DFT results

When CdI2-type GeI2 [P-3m1] is calculated with r²SCAN+D4, the volume is 36 Å3/atom. As measured, GeI2 (P-6m2) has a volume of 32.94 Å³/atom (diffraction).
We ran r²SCAN0 on GdPt [Pnma] and found that its volume is 23 Å3/atom. In the lab, GdPt (Pnma) shows a volume of 22.25 Å³/atom (diffraction).
When CrB-type YSi [Cmcm] is calculated with DFT (r2SCAN), the volume is 22 Å3/atom.
We ran revPBE on NbPt3 [P21/m] and found that its volume is 16 Å3/atom. As measured, it has a volume of 15.35 Å³/atom (diffraction).
When CsSbSe2 [P21/c] is calculated with optB86b-vdW, the volume is 35 Å3/atom. Measurements on CsSbSe2 (P21/c) find a volume of 35.65 Å³/atom (diffraction).
We ran vdW-DF-cx on AlB2-type UB2 and found that its volume is 11 Å3/atom. Measurements on it find a volume of 11.28 Å³/atom (diffraction).
We ran DFT (PBE) on ZrSiO4 [I41/amd] and found that its volume is 11 Å3/atom. In the lab, ZrSiO4 (I41/amd) shows a volume of 10.94 Å³/atom (diffraction).
We ran revPBE on hexagonal InGaO3 [P63/mmc] and found that its volume is 12 Å3/atom. Measurements on it find a volume of 11.42 Å³/atom (diffraction).
When RhSi [P21/c] is calculated with DFT (PBE), the volume is 13 Å3/atom. As measured, RhSi (P21/c) has a volume of 13.04 Å³/atom (diffraction).
We ran rev-vdW-DF2 on B19 TiPd [Pmma] and found that its volume is 15 Å3/atom. Measurements on TiPd (Pm-3m) find a volume of 16.08 Å³/atom (diffraction).
When K3Nb2AsSe11 [Cc] is calculated with PBE+D3, the volume is 27 Å3/atom. Measurements on it find a volume of 27.76 Å³/atom (diffraction).
We ran r²SCAN0 on α-Ti2O3 and found that its volume is 11 Å3/atom. Experiment gives Ti2O3 (R-3c) a volume of 10.44 Å³/atom (diffraction).
When HoPt2 [Fd-3m] is calculated with DFT (PBE), the volume is 19 Å3/atom. Experiment gives it a volume of 18.23 Å³/atom (diffraction).
We ran B3LYP on rhombohedral BiI3 [R-3] (remark: it relaxed far from the starting structure) and found that its volume is 80 Å3/atom. In experiments on it, the volume is 42.23 Å³/atom (diffraction).
We ran PBE+U on W10O29 [P2/m] and found that its volume is 14 Å3/atom. As measured, it has a volume of 13.67 Å³/atom (diffraction).
When rock-salt EuSe [Fm-3m] is calculated with RPBE, the volume is 30 Å3/atom. In the lab, it shows a volume of 29.66 Å³/atom (diffraction).
We ran vdW-DF3-opt2 on Heusler Ni2TaAl and found that its volume is 13 Å3/atom.
We ran DFT (r2SCAN) on AlB2-type VB2 [P6/mmm] and found that its volume is 8 Å3/atom. When it is measured, the volume is 7.82 Å³/atom (diffraction).
We ran revPBE+D3 on FeGe2 [I4/mcm] and found that its volume is 14 Å3/atom.
When MAX-phase Ti2GeC is calculated with r²SCANh, the volume is 13 Å3/atom.
When ScCu2 [I4/mmm] is calculated with HSEsol, the volume is 15 Å3/atom.
We ran optB88-vdW on A15 Ti3Ir and found that its volume is 16 Å3/atom. In the lab, Ti3Ir (Pm-3n) shows a volume of 15.71 Å³/atom (diffraction).
When CdI2-type TiCl2 is calculated with DFT (r2SCAN), the volume is 23 Å3/atom.
When Ag5IO6 [R-3c] is calculated with DFT (LDA), the volume is 13 Å3/atom. As measured, it has a volume of 13.63 Å³/atom (diffraction).
We ran vdW-DF3-opt2 on bytízite (Cu3SbSe3) and found that its volume is 21 Å3/atom. Experimentally, Cu3SbSe3 (Pnma) has a volume of 20.70 Å³/atom (diffraction).
When SrMn2As2 [P-3m1] is calculated with r²SCANh, the volume is 24 Å3/atom.
When Ba [Im-3m] is calculated with vdW-DF3-opt2, the volume is 59 Å3/atom. In experiments on it, the volume is 63.44 Å³/atom (300 K, diffraction).
When BaLa2In2Se7 [Pbam] is calculated with r²SCAN+rVV10, the volume is 28 Å3/atom.
When calcite CaCO3 [R-3c] is calculated with RPBE, the volume is 13 Å3/atom. When it is measured, the volume is 12.20 Å³/atom (diffraction).
We ran r²SCAN+rVV10 on CdCl2-type NiCl2 [R-3m] and found that its volume is 20 Å3/atom. Measurements on it find a volume of 20.31 Å³/atom (diffraction).
We ran hybrid DFT (HSE06) on WCl6 [R-3] and found that its volume is 35 Å3/atom. When it is measured, the volume is 25.50 Å³/atom (diffraction).
We ran r²SCAN+D4 on pyrite-type SiP2 and found that its volume is 15 Å3/atom. When it is measured, the volume is 15.28 Å³/atom (diffraction).